DFT results

Crystal & Space group & lab value & Functional & Remark & Magnetization M [μB/atom] \\
\hline
NaBeH3 & Pna21 & - & r²SCAN & - & 0.0 \\
Be$_{3}$NiMnNb & R3m, #160 & - & r²SCAN & - & 0.3 \\
Fe$_{3}$Lu$_{4}$O$_{12}$ & C2, #5 & - & r2SCAN+U & - & 0.1 \\
Ir2NiSi & Pnma & - & GGA-PBE & - & 0.0 \\
Be$_{4}$Co$_{3}$B$_{3}$ & P6$_{3}$mc, #186 & - & GGA-PBE & - & 0.0 \\
Ag3CaMn4O12 & Im-3 & - & GGA-PBE & - & 0.5 \\
NaRhGeO4 & Imma & - & r²SCAN & - & 0.0 \\
LaIr3Zn4 & P4/mmm & - & GGA-PBE & - & 0.0 \\
Al$_{4}$LuGd & F$\bar{4}$3m, #216 & - & r²SCAN & - & 1.3 \\
AuMgLu & P$\bar{6}$2m, #189 & - & r²SCAN & - & 0.0 \\
ZrNiSi & P-62m & - & r²SCAN & - & 0.0 \\
CrB-type manganese monoboride & - & saturation moment per atom = 0.77 μB (10 K, vibrating-sample magnetometry) & r²SCAN & - & 1.0 \\
CsAsF6 & R-3m & - & r²SCAN & - & 0.0 \\
BeGeB$_{2}$O$_{6}$ & R$\bar{3}$, #148 & - & r²SCAN & - & 0.0 \\
Zn$_{2}$Ir$_{5}$MgB$_{2}$ & Cmmm, #65 & - & r²SCAN & - & 0.0 \\
PdMn$_{2}$F$_{6}$ & P$\bar{3}$1m, #162 & - & r²SCAN & - & 0.9 \\
Bi$_{2}$AlNaCs$_{2}$ & Ibam, #72 & - & r2SCAN+rVV10 & - & 0.0 \\
AlMgPSe & Pmn2$_{1}$, #31 & - & r2SCAN+rVV10 & - & 0.0 \\
K$_{3}$Nb$_{3}$O$_{12}$B$_{2}$ & P31m, #157 & - & GGA-PBE & - & 0.0 \\
CuBa$_{2}$O$_{2}$Cl & P$\bar{3}$m1, #164 & - & r2SCAN+rVV10 & - & 0.0 \\
Fe$_{3}$CdS$_{4}$ & P$\bar{4}$3m, #215 & - & r²SCAN & the magnetic order is undecided & 0.0 \\
MoBe$_{2}$I$_{2}$Cl$_{5}$ & Pma2, #28 & - & r2SCAN+U & - & 0.0 \\
Li$_{6}$Ge$_{2}$C$_{6}$Te$_{5}$ & R$\bar{3}$m, #166 & - & r2SCAN+rVV10 & - & 0.0 \\
HfAcF$_{7}$ & P2$_{1}$/m, #11 & - & r²SCAN & - & 0.0 \\
V$_{4}$Na$_{5}$O$_{8}$ & P$\bar{3}$m1, #164 & - & r²SCAN & - & 0.0 \\
ZrRb$_{2}$Br$_{4}$Cl$_{2}$ & I4/mmm, #139 & - & r2SCAN+rVV10 & - & 0.0 \\
manganese titanate-II & - & - & r²SCAN & - & 0.0 \\
Eu2BiO2 & I4/mmm & - & r²SCAN & - & 2.5 \\
FeAl2VO6 & R3 & - & r²SCAN & - & 0.3 \\
U$_{4}$Ge$_{2}$C$_{3}$ & P4/mmm, #123 & - & GGA-PBE & - & 0.0 \\
Cu$_{4}$LaBaO$_{8}$ & Immm, #71 & - & r²SCAN & the magnetic order is undecided & 0.1 \\
AlCuLi$_{4}$Se$_{4}$ & P$\bar{4}$2m, #111 & - & r2SCANh & - & 0.0 \\